DFT results

| Compound | Space group | Case | Functional | Volume [Å³/atom] | observed |
|---|---|---|---|---|---|
| lithium iodide (LiI) | P4/nmm | - | r2SCAN+D4 | 27.6 | LiI (Fm-3m): volume = 27.00 Å³/atom (diffraction) |
| Ba7HfZr6O21 | R-3 | - | DFT (r2SCAN) | 14.8 | - |
| Na4UO5 | I4/m | - | r2SCAN+rVV10 | 12.7 | - |
| InGaF6 | Fm-3m | - | HSEsol | 15.1 | - |
| Na2NiTe2 | Immm | treated as non-magnetic | r2SCAN+rVV10 | 25.5 | - |
| Cu3Hg2Ga3Ge4Te16 | P2 | - | hybrid DFT (HSE06) | 30.8 | - |
| CuBe3AlO5 | R3m | - | r2SCAN+U | 8.0 | - |
| Sr2MnTe6 | Amm2 | - | r2SCAN+rVV10 | 32.3 | - |
| NaCaWReO8 | I-4 | - | DFT (r2SCAN) | 13.2 | - |
| SnGe2N2 | Cmc21 | - | DFT (r2SCAN) | 17.9 | - |
| Zr4Al2C5 | P-3m1 | - | DFT (r2SCAN) | 12.6 | - |
| Tl2Ag2TeS | P21/m | - | r2SCAN+rVV10 | 24.8 | - |